Calculated properties

PET-OMat-S (machine-learned potential) run on intermetallic NiZn3 (I4/mmm) finished: volume per atom = 13.1 Å³ per atom
LDA (VWN) run on intermetallic Pd5Ru (Cmmm) finished: calculated energy band gap = 0.00 eV
DFT (r2SCAN) run on Cs3RbK2BiAs (P3m1), (2+2) SL finished: calculated energy band gap = 0.30 eV
DFT (r2SCAN) run on titanium nitride finished: volume per atom = 9.5 Å³ per atom [measured: volume 9.51 Å³/atom (diffraction)]